DFT results

Q: What does PBEsol give for La3Th (space group I4/mmm, tetragonal)?
A: The volume is 32.4 Å³/atom.

Task: estimate the r2SCAN+rVV10 result for Cs6Ca5In4Cl20 (space group P1).
Answer: volume 33.6 Å³/atom

In experiments on BaCu2Se2 (Pnma), the volume is 21.75 Å³/atom (diffraction).
Q: What does r2SCAN+rVV10 give for BaCu2Se2 (space group Pnma, orthorhombic)?
A: The volume is 21.3 Å³/atom.

In the lab, HoBi2O4I (P4/mmm) shows a volume of 18.15 Å³/atom (diffraction).
Task: estimate the r2SCAN result for HoBi2O4I (space group P4/mmm, tetragonal).
Answer: volume 18.4 Å³/atom

Task: estimate the r2SCAN result for LiCaHg (space group P-6m2).
Answer: volume 25.2 Å³/atom

Q: What does PBEsol give for Zr2NbP3 (space group P63/mmc, hexagonal)?
A: The volume is 17.3 Å³/atom.

Task: estimate the r2SCAN result for magnesium germanium nitride (space group Pmc21, orthorhombic).
Answer: volume 11.7 Å³/atom

Q: What does r2SCAN+rVV10 give for NaBSe3 (space group Cc, monoclinic)?
A: The volume is 23.5 Å³/atom.

Q: What does vdW-DF-cx give for KSbS2 (space group C2/c, monoclinic)?
A: The volume is 28.6 Å³/atom.

Q: What does PBEsol give for ScReAl (space group Imma, orthorhombic)?
A: The volume is 16.8 Å³/atom.

Q: What does r2SCAN+rVV10 give for Na2PtS2 (space group Immm)?
A: The volume is 19.5 Å³/atom.

Task: estimate the LDA result for sodium hexafluoroyttrate (space group R3, rhombohedral).
Answer: volume 13.5 Å³/atom

Task: estimate the r2SCAN+rVV10 result for CaNiOsSi2 (space group I-4m2, tetragonal).
Answer: volume 15.9 Å³/atom

Task: estimate the r2SCAN+rVV10 result for Li2VSbO6 (space group R3, rhombohedral).
Answer: volume 9.6 Å³/atom

Task: estimate the r2SCAN result for LiNiRuGe (space group P4/nmm, tetragonal).
Answer: volume 12.0 Å³/atom

Task: estimate the r2SCAN result for Mn4FeNi (space group P4/mmm, tetragonal).
Answer: volume 12.8 Å³/atom